PET-OMat-S (machine-learned potential) gives NbTaVC3 (space group P3m1, #156) a bulk modulus B0 of 290 GPa.

DFT (PBEsol) gives a free-standing 2D crystal of Sn3VS8 (remark: doubtful: a missing or small moment may come from starting with too little spin, or none) a workfunction of 6.09 eV.

DFT (PBE) gives SnNiC (space group F-43m, #216) a calculated electronic band gap of 0.00 eV.

DFT (r2SCAN) predicts that chalcopyrite MgSiN2 has an elastic stiffness coefficient c13 of 161.1 GPa, an elastic stiffness coefficient c33 of 212.7 GPa, an elastic stiffness coefficient c44 of 182.4 GPa, a VRH Poisson's ratio of 0.261, a speed of sound (longitudinal, polycrystalline) of 10.23 km s⁻¹ and a transverse acoustic velocity vT in polycrystalline form of 5.816 km s⁻¹. As measured, MgSiN2 (Pna21) has a Poisson's ratio of 0.237 (ceramic), a longitudinal speed of sound of 10.33 km/s (polycrystal) and a transverse speed of sound of 5.99 km/s (polycrystal).

DFT (r2SCAN) gives Hf2ZrGeO8 (space group P2/m) an atomic volume of 11.8 A^3/atom.

GLLB-SC gives SnHfPb2O6 (space group Pmm2, #25) (uniaxial [100] strain of +1.6%, laterally clamped) a calculated direct band gap of 4.208 eV.

LDA (VWN) predicts that Ga2NP (space group P-3m1) (on the lattice of Al2NP) has a D(E) averaged from about 0.2 eV below to about 0.2 eV above EF of 0.292 states/eV per atom and a mean magnitude of the group velocity on the Fermi surface of 10.14 10⁵ m/s.

hybrid DFT (HSE06) gives ScYLa2Be4O10 (space group P1, #1) a calculated direct band gap of 6.049 eV.

PBEsol+SOC predicts that KCsBrI (space group P4mm, #99) has a calculated electronic band gap of 3.66 eV.

DFT (r2SCAN) predicts that VMg6O8 (space group I4/mmm, #139) has a maximum atom-resolved spin moment of 0.950 μB.

DFT (PBEsol) gives cubic AlLaO3 (space group Pm-3m, #221) an atomic volume of 10.7 A^3/atom. When it is measured, the volume is 11.11 Å³/atom (diffraction).

DFT (r2SCAN) predicts that AlIn6PAs6 (space group Cm, #8) has a ΔEf of -0.42 eV atom⁻¹.

DFT (PBEsol) predicts that Fe2BiTiO6 (space group R3, #146) (remark: not the ground state) has a lattice parameter a of 5.291 Å, a c-axis lattice parameter of 14.18 Å, a calculated density of 6.729 g/cm³, a mean NN distance of 1.977 Å, a shortest Fe nearest-neighbour distance of 1.946 Å and a maximum first-shell Fe–neighbour separation r_max of 2.184 Å.

PET-OMat-S (machine-learned potential) predicts that AuCuIn4 (space group I422) has an atomic volume of 21.8 A^3/atom.

optB88-vdW predicts that In2PAs (space group P-4m2) has an atomic volume of 28.3 A^3/atom.

PET-OMat-S (machine-learned potential) predicts that RbK3SeTe4 (space group Imm2, #44) ((001) plane strained biaxially by -0.5%) has a strain energy per atom of 0.172 meV per atom and a ⟨σ∥⟩ (tension positive) of -0.127 GPa.

PBE+U gives Ni3Na2RbF9 (space group P63/mmc, #194) a maximum atom-resolved spin moment of 1.820 μB.

rSCAN predicts that InAu4P (space group F-43m, #216) (remark: doubtful: it includes the strain energy of another functional's geometry) has a ΔEf of 0.27 eV atom⁻¹.

GW (G₀W₀@PBE) predicts that Al3PAs2 (space group Imm2, #44) ([100] axis strained uniaxially by +2%) has a calculated electronic band gap of 2.04 eV.

DFT (PBE) predicts that body-centered cubic V (under an applied pressure of 10 GPa) has an atomic volume of 12.8 A^3/atom. Experimentally, V (Im-3m) at ambient pressure has a volume of 13.89 Å³/atom (diffraction).

DFT (r2SCAN) predicts that a free-standing 2D crystal of InS (uniaxially strained by -2.4% along a shortest lattice vector) (remark: doubtful) has an orientationally averaged effective hole mass (harmonic average) of 2.671 m0.

PET-OMAD-S (machine-learned potential) predicts that Mg3SeTe2 (space group P3m1, #156) has a minimum optical phonon frequency ω_min at the Γ point (imaginary modes negative) of 30.93 cm-1.

TASK gives B3Sb2As (space group Imm2, #44) ((001) plane strained biaxially by +0.75%) an orientationally averaged effective hole mass (harmonic average) of 0.178 m0.

PBE+U predicts that FeCr3Zn2O8 (space group C2/m, #12) has a net spin moment of 0.14 μB/atom.